Task: estimate the r2SCAN result for Au substituting for Mg (next to 4 Ag and 2 Mg) in Ag2Mg3Sr2 (C2/m) (sublattice concentration 1/12).
Answer: lattice constant a 11.36 Å, lattice constant b 4.614 Å, lattice constant c 7.992 Å, mean distance from the doped site to its 6 nearest neighbours 2.931 Å and change in volume per atom -1.793 %

Q: What does r2SCAN give for Bi substituting for Te (next to 1 Au and 2 Ga) in Ga5AuTe8 (P-42m) (with 3.12% bismuth)?
A: The lattice constant a is 5.950 Å, the lattice constant c is 12.33 Å, the mean distance from the doped site to its 3 nearest neighbours is 2.746 Å and the change in volume per atom is 0.139 %.

Task: estimate the HSE06 result for Pb substituting for Tl in TlKI2 (R-3m) (sublattice concentration 1/7).
Answer: lattice constant a 5.124 Å, lattice constant c 23.92 Å, mean distance from the doped site to its 6 nearest neighbours 3.530 Å and change in volume per atom -0.250 %

Q: What does PBEsol give for Lu substituting for vanadium in L12 Pd3V (sublattice concentration 1/8)?
A: The lattice constant a is 3.859 Å, the mean distance from the doped site to its 12 nearest neighbours is 2.802 Å and the change in volume per atom is 1.728 %.

Q: What does r2SCAN give for In substituting for vanadium in a sheet of VHfS2Se2 (sublattice concentration 1/6)?
A: The lattice constant a is 3.573 Å, the lattice constant b is 6.207 Å, the height between the outermost atoms is 3.155 Å, the mean distance from the doped site to its 6 nearest neighbours is 2.709 Å and the change in area per atom is 2.105 %.

Task: estimate the PBEsol result for Ga2Ti6C (Fm-3m).
Answer: lattice constant a 8.102 Å, density 5.478 g/cm³, mean distance to the nearest neighbour 2.246 Å and shortest distance between two atoms 2.069 Å

Q: What does r2SCAN give for Tl9Pd13 (P-3m1)?
A: The lattice constant a is 9.057 Å and the lattice constant c is 5.714 Å.
As measured, Tl9Pd13 (P-3m1) has a = 8.958, c = 5.623 Å (diffraction).

Task: estimate the r2SCAN result for CuAu-type IrNb.
Answer: lattice constant a 2.859 Å and lattice constant c 3.874 Å
In experiments on it, a = 2.85, c = 3.861 Å (diffraction).

Task: estimate the r2SCAN result for Sb substituting for P in GaAl4P4As (I-4) (1 in 16).
Answer: lattice constant a 8.768 Å, lattice constant c 5.546 Å, mean distance from the doped site to its 4 nearest neighbours 2.586 Å and change in volume per atom 1.808 %

Task: estimate the r2SCAN result for Ga4ZnMgO8 (C2/m).
Answer: lattice constant a 10.12 Å, lattice constant b 5.920 Å and lattice constant c 5.809 Å

Q: What does r2SCAN give for Sr substituting for La (site 1 of 2) in Pd12TiLa3 (P4/mmm) (sublattice concentration 1/6)?
A: The lattice constant a is 4.130 Å, the lattice constant c is 16.48 Å, the mean distance from the doped site to its 12 nearest neighbours is 2.973 Å and the change in volume per atom is -0.034 %.

Task: estimate the HSE06 result for S substituting for O (site 2 of 2) in SrZrO3 (Pnma) (1 in 24).
Answer: lattice constant a 5.911 Å, lattice constant b 8.182 Å, lattice constant c 5.862 Å, mean distance from the doped site to its 2 nearest neighbours 2.420 Å and change in volume per atom 2.753 %

Q: What does r2SCAN give for Ni substituting for Co in MnCoPtZn (F-43m) (1 in 8)?
A: The lattice constant a is 5.967 Å, the mean distance from the doped site to its 8 nearest neighbours is 2.591 Å and the change in volume per atom is -0.074 %.

Q: What does r2SCAN give for Sr substituting for La (site 2 of 3) in La7Rh3 (P63mc) (1 in 28)?
A: The lattice constant a is 10.13 Å, the lattice constant c is 6.630 Å, the mean distance from the doped site to its 2 nearest neighbours is 3.127 Å and the change in volume per atom is 0.866 %.

Q: What does r2SCAN give for AgCo (P-3m1)?
A: The lattice constant a is 2.713 Å, the lattice constant c is 8.889 Å, the density is 9.776 g/cm³, the mean distance to the nearest neighbour is 2.544 Å and the shortest distance between two atoms is 2.376 Å.

Q: What does r2SCAN+D3(BJ) give for Cl substituting for S (site 7 of 9) in Zr2Hf3S9Se (P3m1) (sublattice concentration 1/27)?
A: The lattice constant a is 3.654 Å, the lattice constant c is 29.52 Å, the mean distance from the doped site to its 3 nearest neighbours is 2.705 Å and the change in volume per atom is -0.125 %.

Q: What does r2SCAN give for Al6Ge5 (R-3c)?
A: The lattice constant a is 11.44 Å and the lattice constant c is 11.65 Å.

Task: estimate the r2SCAN result for W substituting for Ti in Al6CuTi (P4/mmm) (sublattice concentration 1/4).
Answer: lattice constant a 3.885 Å, lattice constant c 7.979 Å, mean distance from the doped site to its 12 nearest neighbours 2.769 Å and change in volume per atom -0.467 %

Q: What does r2SCAN give for HfV2WO10 (P4)?
A: The lattice constant a is 6.846 Å and the lattice constant c is 4.012 Å.

Task: estimate the r2SCAN result for Li substituting for Au in L10 CuAu (sublattice concentration 1/16).
Answer: lattice constant a 2.830 Å, lattice constant c 3.599 Å, mean distance from the doped site to its 12 nearest neighbours 2.709 Å and change in volume per atom -0.765 %

Task: estimate the r2SCAN result for a nanosheet of Pt4HfS2Se8.
Answer: lattice constant a 3.687 Å, lattice constant b 15.73 Å and height between the outermost atoms 3.227 Å

Q: What does r2SCAN give for Pb substituting for In in silver indium selenide (R-3m) (sublattice concentration 1/7)?
A: The lattice constant a is 4.004 Å, the lattice constant c is 19.71 Å, the mean distance from the doped site to its 6 nearest neighbours is 3.005 Å and the change in volume per atom is 1.050 %.

Task: estimate the r2SCAN result for In3Rh4Sc (C2/m).
Answer: lattice constant a 7.853 Å, lattice constant b 4.533 Å, lattice constant c 7.822 Å, density 10.14 g/cm³, mean distance to the nearest neighbour 2.752 Å and mean distance from Rh to its 8 nearest neighbours 2.772 Å

Q: What does r2SCAN give for Sb substituting for Fe in FeSi2 (P4/mmm) (1 in 8)?
A: The lattice constant a is 2.797 Å, the lattice constant c is 5.122 Å, the mean distance from the doped site to its 8 nearest neighbours is 2.687 Å and the change in volume per atom is 9.238 %.